{"formula": "MgLaRu2Ge2", "sg": "P4mm", "xc": "LDA (VWN)", "density of states within about 0.2 eV of the Fermi level [states/eV per atom]": 0.435}
{"formula": "AuLa₂", "sg": "Fm3̄m", "xc": "LDA", "density of states within about 0.2 eV of the Fermi level [states/eV per atom]": 1.905}
{"formula": "YCuZnAl", "sg": "R3m", "xc": "r2SCAN", "density of states within about 0.2 eV of the Fermi level [states/eV per atom]": 0.499, "mean Fermi velocity [10⁵ m/s]": 5.318, "Drude plasma energy (mean over directions) [eV]": 5.021, "Drude plasma energy (in the basal plane) [eV]": 5.415, "Drude plasma energy (along c) [eV]": 4.119, "resistivity times mean free path, ρλ (mean over directions) [10⁻¹⁶ Ω m²]": 13.24}
{"formula": "Al₃MnRh₂", "sg": "P4/mmm", "case": "+1.5% biaxial strain in the (001) plane", "xc": "HISS", "density of states within about 0.2 eV of the Fermi level [states/eV per atom]": 0.206, "spin polarisation near the Fermi level [%]": -32.94, "largest spin moment on one atom [μB]": 3.910, "energy relative to the unstrained cell [meV/atom]": 4.194, "mean in-plane stress, positive in tension [GPa]": 3.458}
{"formula": "Ba₂CuO₃", "sg": "Immm", "case": "+1% uniaxial strain along [001]", "xc": "HSE06", "density of states within about 0.2 eV of the Fermi level [states/eV per atom]": 0.089, "energy relative to the unstrained cell [meV/atom]": 0.612, "uniaxial stress, positive in tension [GPa]": 1.077}
{"formula": "Al₂NbTa", "sg": "Cmmm", "xc": "rev-vdW-DF2", "density of states within about 0.2 eV of the Fermi level [states/eV per atom]": 0.477, "mean Fermi velocity [10⁵ m/s]": 4.741}
{"formula": "Au₄CuIn", "sg": "P3m1", "xc": "HSEsol", "density of states within about 0.2 eV of the Fermi level [states/eV per atom]": 0.225}
{"formula": "Hf₄InRh", "sg": "P4/mmm", "case": "-1.2% biaxial strain in the (001) plane", "xc": "TASK", "density of states within about 0.2 eV of the Fermi level [states/eV per atom]": 0.496}
{"formula": "fluorite-type H₂La", "sg": "Fm3̄m", "xc": "PBEsol", "density of states within about 0.2 eV of the Fermi level [states/eV per atom]": 0.319, "mean Fermi velocity [10⁵ m/s]": 5.062, "Drude plasma energy (mean over directions) [eV]": 3.938, "resistivity times mean free path, ρλ (mean over directions) [10⁻¹⁶ Ω m²]": 16.77, "lab value": "H2La (Fm-3m): plasma energy = 3.88 eV (film, ellipsometry)"}
{"formula": "Ba₂O₆SnTa", "sg": "P4/mmm", "xc": "TM", "density of states within about 0.2 eV of the Fermi level [states/eV per atom]": 0.113}
{"formula": "α-AuTi", "xc": "LDA", "density of states within about 0.2 eV of the Fermi level [states/eV per atom]": 0.512, "mean Fermi velocity [10⁵ m/s]": 4.319}
{"formula": "AlAuNb", "sg": "P6₃/mmc", "xc": "OFR2", "density of states within about 0.2 eV of the Fermi level [states/eV per atom]": 0.649}
{"formula": "AuCa₂", "sg": "Cmce", "case": "+1% uniaxial strain along [100], other dimensions held", "xc": "r2SCAN+SOC", "density of states within about 0.2 eV of the Fermi level [states/eV per atom]": 0.768}
{"formula": "Pb2Fe2OS2F2", "sg": "I4/mmm", "case": "at 6 GPa", "xc": "PBEsol", "density of states within about 0.2 eV of the Fermi level [states/eV per atom]": 0.566}
{"formula": "C₂GeSi₅", "sg": "Pmm2", "case": "+3.6% uniaxial strain along [100]", "xc": "PBEsol", "remark": "doubtful: it relaxed to a cell whose proportions differ from the given one's by over 8%", "density of states within about 0.2 eV of the Fermi level [states/eV per atom]": 0.136, "energy relative to the unstrained cell [meV/atom]": 6.199, "uniaxial stress, positive in tension [GPa]": 4.656}
{"formula": "TaInO2", "sg": "R-3m", "xc": "PBEsol+SOC", "density of states within about 0.2 eV of the Fermi level [states/eV per atom]": 0.448}